{"compound": "C3CaMg2N6", "space_group": "C2/m", "method": "GGA-PBEsol", "ρ [g/cm^3]": 2.434, "mean NN distance [Å]": 1.493, "unit cell dimension a [Å]": 5.862, "unit-cell edge length b [Å]": 10.16, "lattice parameter c [Å]": 5.158, "conventional unit cell angle β [deg]": 112.1}
{"compound": "TaW", "space_group": "Pm-3m", "system": "1 + 1 superlattice", "method": "GGA-PBEsol", "ρ [g/cm^3]": 18.34, "mean NN distance [Å]": 2.779, "unit cell dimension a [Å]": 3.209, "average bond length from W to its 8 closest atoms [Å]": 2.779, "average bond length from Ta to its 8 closest atoms [Å]": 2.779}
{"compound": "rock-salt ScN", "space_group": "Fm-3m", "system": "+2.25% biaxial strain in the (001) plane", "method": "GGA-PBEsol", "ρ [g/cm^3]": 4.251, "mean NN distance [Å]": 2.209, "minimum first-shell coordination distance d_min of N [Å]": 2.209, "longest N–X distance (X = first-shell neighbor) [Å]": 2.283, "strain perpendicular to the (001) plane [%]": -1.069, "experiment": "unstrained ScN (B1, Fm-3m): density = 4.21 g/cm³"}
{"compound": "AlRu", "space_group": "P2_13", "method": "GGA-PBEsol", "ρ [g/cm^3]": 7.748, "mean NN distance [Å]": 2.448, "unit cell dimension a [Å]": 4.788, "avg. NN distance at the Ru site (7 neighbors) [Å]": 2.568, "experiment": "AlRu (B2, Pm-3m): density = 7.95 g/cm³"}
{"compound": "Cu2LaSi2", "space_group": "I4/mmm", "method": "GGA-PBEsol", "ρ [g/cm^3]": 6.444, "mean NN distance [Å]": 2.553, "unit cell dimension a [Å]": 4.112, "lattice parameter c [Å]": 9.819, "avg. NN distance at the La site (16 neighbors) [Å]": 3.176, "experiment": "a = 4.152, c = 9.932 Å (ThCr2Si2 type, powder, 300 K, X-ray diffraction)"}
{"compound": "In2Ni3Pd", "space_group": "P-6m2", "method": "GGA-PBEsol", "ρ [g/cm^3]": 8.955, "mean NN distance [Å]": 2.531, "unit cell dimension a [Å]": 5.046, "lattice parameter c [Å]": 4.307, "avg. NN distance at the Pd site (6 neighbors) [Å]": 2.589}
{"compound": "AuIn2Sn", "space_group": "P-6m2", "method": "r²SCAN", "ρ [g/cm^3]": 9.167, "mean NN distance [Å]": 2.942, "unit cell dimension a [Å]": 3.567, "lattice parameter c [Å]": 8.964, "avg. NN distance at the In site (12 neighbors) [Å]": 3.309}
{"compound": "cubic SeZn", "system": "biaxially strained by +0.75% in the (001) plane", "method": "GGA-PBEsol", "ρ [g/cm^3]": 5.342, "mean NN distance [Å]": 2.443, "minimum first-shell coordination distance d_min of Se [Å]": 2.443, "longest Se–X distance (X = first-shell neighbor) [Å]": 2.443, "strain perpendicular to the (001) plane [%]": -0.914, "experiment": "unstrained SeZn (cubic, F-43m): density = 5.266 g/cm³ (300 K)"}
{"compound": "ClCs", "space_group": "F-43m", "method": "GGA-PBEsol", "ρ [g/cm^3]": 2.486, "mean NN distance [Å]": 3.318, "unit cell dimension a [Å]": 7.662, "shortest interatomic distance involving Cs [Å]": 3.318, "experiment": "ClCs (cubic, Pm-3m): density = 3.97 g/cm³"}
{"compound": "Al2RhTi", "space_group": "P4/mmm", "method": "GGA-PBEsol", "ρ [g/cm^3]": 5.841, "mean NN distance [Å]": 2.739, "unit cell dimension a [Å]": 3.880, "lattice parameter c [Å]": 3.866, "avg. NN distance at the Rh site (12 neighbors) [Å]": 2.740}
{"compound": "Al2CaGe2", "space_group": "P-3m1", "method": "GGA-PBEsol", "ρ [g/cm^3]": 3.760, "mean NN distance [Å]": 2.629, "unit cell dimension a [Å]": 4.164, "lattice parameter c [Å]": 7.037, "avg. NN distance at the Ge site (4 neighbors) [Å]": 2.556, "experiment": "a = 4.176, c = 7.177 Å (293 K, diffraction)"}
{"compound": "Na5LiS3", "space_group": "Imm2", "method": "GGA-PBEsol", "ρ [g/cm^3]": 1.851, "mean NN distance [Å]": 2.689, "unit cell dimension a [Å]": 4.541, "unit-cell edge length b [Å]": 13.48, "lattice parameter c [Å]": 6.390, "average bond length from Li to its 4 closest atoms [Å]": 2.682}